Calculated properties

| Compound | Symmetry | System | Theory | Remark | Result | experiment |
|---|---|---|---|---|---|---|
| lanthanum cobalt manganite | R3̄ | Al-on-Mn substitution (Al_Mn), 1 in 4 | PBEsol | - | density of states within about 0.4 eV of the Fermi level 0.261 states/eV per atom; spin polarisation near the Fermi level 13.55 %; net spin moment of the cell 12 μB; largest spin moment on one atom 2.766 μB | - |
| Sr2Ca3Ir2 | P-1 | - | r2SCAN | - | lattice constant a 4.272 Å; lattice constant b 6.366 Å; lattice constant c 8.661 Å; density 5.502 g/cm³; mean distance to the nearest neighbour 2.971 Å; mean distance from Ir to its 9 nearest neighbours 3.160 Å | - |
| Sc₄Y₅Mg | P4/mmm | (101) slab, 10.2 Å film | HSEsol | - | calculated band gap 0.0 eV | - |
| AgNCO | P2₁/m | W-on-Ag substitution (W_Ag), 1 in 8 | CAM-B3LYP | - | calculated widest gap near the Fermi level 4.394 eV; calculated gap between filled and empty levels 4.394 eV; net spin moment of the cell 5 μB; largest spin moment on one atom 2.301 μB | - |
| Ti5Sb3 | I4/mcm | (101) surface, 12.0 Å film | LDA | - | work function 4.0 eV | - |
| IrAg₂CaF₈ | P2/m | neutral Ag vacancy (V_Ag), 36-atom cell | r2SCAN | - | density of states within about 0.4 eV of the Fermi level 0.321 states/eV per atom; spin polarisation near the Fermi level -60.71 %; net spin moment of the cell 3.999 μB; largest spin moment on one atom 0.575 μB | - |
| chalcopyrite ZnSiSb₂ | - | (110) slab, 12.8 Å film | PBEsol | - | surface energy 0.6 J/m2 | - |
| CoSiGe | F-43m | - | HSEsol | - | calculated band gap 0.0 eV | - |
| CuNi | - | (001)-oriented slab, about 12 Å thick, with Ag for the outermost Cu | mBEEF | doubtful | work function 4.7 eV | - |
| silicon monotelluride | Cmc2₁ | free-standing 2D crystal, 3 layers | LDA | - | electron affinity 4.0 eV | - |
| GaSc₃Y₂N₆ | C2/m | - | AM05 | - | calculated widest gap near the Fermi level 0.263 eV; calculated gap between filled and empty levels 0.263 eV | - |
| LiAlO2 | I41/amd | (110) surface, 5.5 Å film | SCAN+rVV10 | - | ionization potential 6.3 eV | - |
| CaLiSb | Pnma | (001) slab, 12.3 Å film | r2SCAN | - | electron affinity 1.7 eV | - |
| Cu₄Pt₅Co | P4/mmm | (101) slab, 10.8 Å film | PBEsol | - | calculated band gap 0.0 eV | - |
| Hg2ZnSTe2 | I-4m2 | (100) surface, 6.5 Å film | PBEsol | - | ionization potential 5.0 eV | - |
| ScBiTe3 | R3m | sheet, 1 layer | r2SCAN+D3(BJ) | doubtful | electron affinity 4.6 eV | - |
| Sr2CoReO6 | P21/c | neutral O vacancy (site 2 of 3), 40-atom cell, from the pure elements | r2SCAN+rVV10 | not the ground state; doubtful: it includes the strain energy of another functional's geometry | formation energy 4.9 eV | - |
| gahnite (zinc aluminate) | - | Ni-on-Al substitution (Ni_Al), 1 in 16 | PBEsol | - | net spin moment of the cell 1 μB; largest spin moment on one atom 0.743 μB | - |
| Cu₃RuY₄ | - | (110)-oriented slab, about 7 Å thick, with Ni for the outermost Cu | PBEsol | - | mean distance to the nearest neighbour 2.817 Å; height between the outermost atoms 4.822 Å; distance from a replaced site to the nearest atom of the rest of the film 2.682 Å | - |
| PdBaGeSi₂ | I4mm | (100) slab, 8.8 Å film | r2SCAN | - | surface energy 0.8 J/m2 | - |
| RhIrLa₂Mg₄ | Amm2 | - | optB88-vdW | - | density of states within about 0.4 eV of the Fermi level 0.657 states/eV per atom | - |
| In₅N₄P | R3m | (112̄0) slab, 5.4 Å film | HSE06 | - | calculated smallest direct gap 1.338 eV | - |
| 2H-TaS2 | P63/mmc | Te substituting for S, 1 in 16 | HSE03 | doubtful: the cells may differ in a second way, such as a distortion that only some of them made, so their differences needn't come from the stated change | density of states within about 0.4 eV of the Fermi level 0.466 states/eV per atom | - |
| InTi₂N | R3m | C-on-N substitution (C_N), 1 in 7 | SevenNet-0 (machine-learned potential) | - | substitution energy 1.5 eV | - |
| tetragonal SrTiO3 | I4/mcm | Ru substituting for Ti, 1 in 8 | r2SCAN | - | substitution energy 7.0 eV | - |
| silver antimony sulfide | Pnma | (100) slab, 12.4 Å film | HSE06 | - | calculated band gap 1.3 eV | bulk AgSbS2 (miargyrite, monoclinic, Cc): band gap 1.72 eV (powder, diffuse reflectance spectroscopy) |
| MnScGe | I4/mmm | Hf-on-Sc substitution (Hf_Sc), 1 in 10 | r2SCAN | - | density of states within about 0.4 eV of the Fermi level 0.712 states/eV per atom; spin polarisation near the Fermi level -22.47 %; net spin moment of the cell 38.01 μB; largest spin moment on one atom 3.885 μB | - |
| PdNbSi | Pnma | (010) slab, 3.7 Å film | optB88-vdW | - | calculated band gap 0.0 eV | - |
| PtTeSe₄ | C2/m | free-standing 2D crystal, 1 layer | LDA | - | calculated smallest direct gap 0.660 eV | - |
| Y3Si4 | Cmcm | Ge substituting for Si (next to 2 Si), 1 in 16 | OFR2 | doubtful: it includes the strain energy of another functional's geometry | substitution energy -0.1 eV | - |
| LaBrI2 | P21/m | (001) surface, 7.5 Å film | GW (G0W0@r2SCAN) | - | calculated band gap 5.7 eV | - |
| Mg2IrZn2 | C2/c | (001) surface, 6.6 Å film | HSE06 | doubtful | density of states within about 0.2 eV of the Fermi level 0.156 states/eV per atom | - |